Rb₁₂IClBr₁₀ (space group C2/m), P = 4.5 GPa | DFT-r2SCAN | V/N: 30 Å³/atom
InGaAs₂ (space group Cm) | PET-MAD-S 1.6+D3(BJ) (machine-learned potential) | total energy minus that of the Cm configuration in which 61% of pairs are unlike: 13.57 meV per atom
CdC₁₂, sheet | DFT-PBEsol (remark: doubtful) | thickness between the outermost atoms: 7.307 Å
Mn₂FePd₃ (space group Pmmm) | LAK (remark: not the ground state; doubtful: it includes the strain energy of another functional's geometry) | formation energy per atom: -0.2 eV per atom
Ru₂Rh (space group C2/c) | rVV10 | computed energy band gap: 0.0 eV
h-BN (space group P63/mmc), +3% uniaxial strain along [11-20], other dimensions held | HSE06@PBE | computed minimum direct band gap: 4.661 eV; vs experiment: BN (hexagonal (h-BN), P63/mmc): smallest direct gap 6.4 eV (film, 300 K, photocurrent spectroscopy)
Bi₃SbTe₆, sheet | HSE06@PBE | computed energy band gap: 1.3 eV
BaS₂ (space group C2/c), biaxial ε∥ = +3%, (001) plane | PET-OMAD-S+D3(BJ) (machine-learned potential) | strain energy: 6.733 meV per atom | ⟨σ∥⟩ (tension positive): 1.282 GPa
MgGeZnO₃ (space group P3m1) | DFT-HSE06 | computed energy band gap: 1.1 eV
beta-NaS (space group P6₃/mmc), biaxial ε∥ = +3%, (0001) plane | DFT-r2SCAN | conduction-band effective mass: 0.65 m_0
Cr₂Se₃ (space group R3̄) | AM05 | net magnetic moment μ: 0.0 Bohr magnetons per atom
GeSi₂N₄ (space group Pm), +1.6% biaxial strain in (001), no Poisson relaxation | DFT-PBE | computed minimum direct band gap: 3.336 eV
MgCdZn2S4 (space group Cm) | HSE06@PBE | computed energy band gap: 3.1 eV
AlB2-type HfB₂ (space group P6/mmm) | PET-MAD-S 1.6 (machine-learned potential) | compression modulus: 189 GPa; vs experiment: bulk modulus 210 GPa (298 K, derived from measured Young's and shear moduli; common value for TiB2, ZrB2 and HfB2)
SnSSe (space group P2/m), +3% uniaxial strain along [001] | GLLB-SC | computed minimum direct band gap: 1.587 eV
ZnSiN₂ (space group R3m) | PET-MAD-S 1.6 (machine-learned potential) | V/N: 10 Å³/atom